Simulation summary

Al5As3Se3 in Cm, carriers: holes; PBEsol, with HSE06's band energies (remark: not converged); μh (best axis, full matrix elements): 24 cm²/(V s)
413 MAX phase AlTi4N3; r2SCAN meta-GGA; volume: 11 Å3/atom [experiment: volume 11.33 Å³/atom (diffraction)]
BaNi2(AsO4)2 in R-3; r²SCAN+U; phonon mean free path at 50% cumulative lattice thermal conductivity at room temperature (BTE, r2SCAN+U): 16.9 nm; Γ_4ph/Γ_total of heat-carrying phonons at room temperature (r2SCAN+U, BTE): 9.0 %
Ba3CaGa3 intermetallic in P63/mmc; r2SCAN meta-GGA; volume: 34 Å3/atom
Ag2CdSnTe2Se2 in Fmm2; r²SCAN+rVV10 (remark: without scattering by electrons); BTE-calculated LTC along the a axis at room temperature using r2SCAN: 0.72 W/(m·K); κph(300 K) parallel to b from the Peierls–Boltzmann equation at the r²SCAN level: 0.61 W/(m·K); κL,c(300 K) from DFT (r2SCAN) + phonon BTE: 0.45 W/(m·K); average LTC at room temperature excluding isotope scattering, from r2SCAN Boltzmann transport calculations: 0.59 W/(m·K); r2SCAN-BTE phonon thermal conductivity at room temperature, maximised over all directions: 0.72 W/(m·K)
Zr6CN3 in R3, gap: HSE06; r²SCAN, with independent particles; absorber thickness for OD = 3 at λ = 193 nm: 55 nm; Re(ñ) of the film at 193 nm: 1.89; Im(ñ) of the film at 193 nm: 1.92
CuCrTeO6 in P21, temperature: 300; Boltzmann equation in PET-OMat, on a structure that the potential relaxed and DFT didn't (remark: without scattering by electrons or spins; metallic, and in good metals electrons carry most of the heat; the lattice part leaves out scattering by electrons, so may be too high); average lattice thermal conductivity at room temperature from the Boltzmann transport equation with a machine-learned potential: 6.36 W/(m·K); lattice thermal conductivity along the most conductive direction at room temperature from the Boltzmann transport equation with a machine-learned potential: 6.43 W/(m·K); Boltzmann-transport lattice thermal conductivity κl along the poorest-conducting direction at room temperature from a machine-learned force field: 6.26 W/(m·K); κL,max/κL,min at room temperature (MLIP, BTE): 1.03; average isotopically pure lattice thermal conductivity at room temperature (BTE, machine-learning potential): 6.43 W/(m·K); a-axis lattice thermal conductivity at room temperature (BTE, machine-learned potential): 6.26 W/(m·K)
Li2SiSe3 in Cmc21, (110) surface plane; r²SCAN+D4; surface energy: 0.4 J/m²
MnCu4In intermetallic in P63mc, (10-13) surface plane; r2SCAN meta-GGA; surface energy: 1.5 J/m²
scandium molybdenum germanide (Sc2MoGe2) in P4/mbm; r2SCAN meta-GGA; net spin moment: 0.0 μB/atom
Sc5SiSe4 in I4/m; r²SCAN with the coupling to phonons; linear specific heat coefficient γel (r2SCAN, incl. any SOC correction): 15.66 mJ/(mol K²)
yttrium gallium germanide (Y4Ga3Ge) in Pmm2, start: r²SCAN; G0W0 from r²SCAN; hot-electron lifetime at 2 eV (G0W0): 4.4 fs; electron λ_inel (2 eV, G₀W₀): 1.9 nm; quasihole lifetime at 2 eV from one-shot GW: 3.0 fs; hole λ_inel (2 eV, G₀W₀): 1.11 nm; electron λ_inel (5 eV, G₀W₀): 0.5 nm
InSbS3 in Pnma; HSE06+D3; calculated lowest direct bandgap: 2.16 eV; ρ: 4.92 g/cm^3; energy relative to competing phases: -12 meV per atom
Ti3NbIn2C2 in P3m1; DFT (PBEsol); net spin moment: 0.0 μB/atom
Mo3S3Br in R-3, (01-12) surface plane; r2SCAN meta-GGA; work function: 5.0 eV
potassium strontium copper telluride (KSrCu2Te4) in I4mm, (100) surface plane; r²SCAN+rVV10; surface energy: 0.5 J/m²
Hg4Te3S in Pmn21; r²SCAN+rVV10; ρ: 7.83 g/cm^3; energy relative to competing phases: 25 meV per atom; E_coh: 1.85 eV/atom; electronic DOS g(EF): 0.00 per eV per atom
LuP3O9 in Cc; r2SCAN meta-GGA; formation energy: -2.7 eV/atom
Ca3Al3NbSi2O14 in P321; r²SCAN, from the elastic constants; longitudinal elastic wave velocity of the polycrystalline aggregate: 7.18 km s⁻¹; transverse elastic wave velocity vt of the polycrystalline material: 3.80 km s⁻¹; elastic Debye temperature: 552 K
Sc8C3N in R-3m; r2SCAN meta-GGA; shear modulus: 61 GPa; modulus of elasticity in tension: 151 GPa
barium phosphide (BaP2) in P21/c; HSE06 hybrid DFT; calculated E_gap: 1.1 eV
silver zinc indium telluride (AgZnInTe3) in C2221; r²SCAN+rVV10; formation energy: -0.4 eV/atom
AgInTeSe in I212121, temperature: 300, bands: hse06, carriers: electrons, doping: 19; strained cells' levels (r²SCAN, without spin-orbit coupling); electron deformation potential: 4.5 eV
yttrium zirconium nitride (Y2Zr2N3) in C2/m; r2SCAN meta-GGA; r2SCAN Fermi-surface spread of the superconducting gap Δk, including any spin-orbit correction: 177 %; defect-free London length λL calculated with r2SCAN, including the spin-orbit correction if any: 85 nm; ξ_clean (r²SCAN, incl. spin-orbit coupling correction, if any): 897 nm; λ⟨ω²⟩ (r2SCAN, with any SOC correction): 503 meV²; Allen–Dynes logarithmic average frequency: 29.1 meV